Calculated properties

According to r²SCAN, RuCo5 [No. 65] (remark: without LO-TO splitting) has a top optical phonon of 279 cm⁻¹.
According to HSE06, SrNbNO2 [No. 108] has a computed band gap of 2.79 eV. Experiment gives SrNbNO2 (perovskite) an optical gap of 1.8 eV.
At the HSE06 level, Sn4Te4SeS [No. 10] shows a computed band gap of 0.00 eV.
According to SevenNet-l3i5 (machine-learned potential), Cs2AuBr [No. 123] has a shear modulus (Hill average) of 5.20 GPa, a Young's modulus (Hill average) of 13.80 GPa, an elastic constant C11 of 23.48 GPa, an elastic constant C12 of 8.09 GPa, an elastic constant C13 of 8.52 GPa and an elastic constant C33 of 23.39 GPa.
At the HISS level, VCuNi [P-6m2] (remark: without LO-TO splitting) shows a top optical phonon of 292 cm⁻¹.
According to r2SCAN-L, Ba2BiTaO6 [No. 12] (+1% biaxial strain in the (100) plane) has a computed band gap of 2.69 eV. Measurements on Ba2BiTaO6 (R-3) find a band gap of 3.2 eV (film, 40 nm, optical absorption).
At the PET-OMAD-S (machine-learned potential) level, YScIn2N4 [No. 123] (+3.6% biaxial strain in the (001) plane) (remark: without LO-TO splitting) shows a top optical phonon of 542 cm⁻¹.
According to HSE06+D3(BJ), LiSe8 [No. 2] has a volume of 24.0 Å³ per atom.
According to GFN1-xTB (tight binding), InGaN2 [No. 115] has a volume of 14.8 Å³ per atom.
According to PET-OMAD-S (machine-learned potential), Sr2RuAgN [No. 123] has an energy of formation of -0.34 eV per atom.
According to HSE06, BaAl2S2Se2 [No. 66] has a computed band gap of 4.33 eV.
According to r²SCAN, K2Ga2S2TeSe [No. 6] has a mean electron mass of 0.32 electron masses.
At the HSE06 level, La3RhAl3Sn2 [No. 189] shows a computed band gap of 0.00 eV.
According to PBEsol, RbKAlF5 [Pmmm] (+4.5% shear strain between [010] and [100]) (remark: without LO-TO splitting) has a top optical phonon of 621 cm⁻¹.
According to HSE06, InGa2Al3As4BiSb [No. 8] has a volume of 26.2 Å³ per atom.
At the HSE06 level, TaMo4 [No. 87] (remark: without LO-TO splitting) shows a top optical phonon of 273 cm⁻¹.